Ti2Co3NiAl6 [I4mm], at 6 GPa; PET-OMAD-S (machine-learned potential) (remark: without LO-TO splitting); highest-frequency Γ mode without LO–TO splitting: 409 cm^-1
alpha-N [Pa-3], at 3 GPa; rVV10 (remark: without LO-TO splitting); highest-frequency Γ mode without LO–TO splitting: 2378 cm^-1 [observed: N2 (Pa-3) at ambient pressure: highest zone-centre phonon 2328 cm⁻¹ (Raman)]
rubidium lanthanum silver iodide (Rb₂LaAgI₆) [P3̄m1]; r²SCAN (remark: without LO-TO splitting); highest-frequency Γ mode without LO–TO splitting: 149 cm^-1
scandium nitride (Sc₂N) [P6₃mc]; PET-MAD-S 1.6 (machine-learned potential) (remark: without LO-TO splitting); highest-frequency Γ mode without LO–TO splitting: 443 cm^-1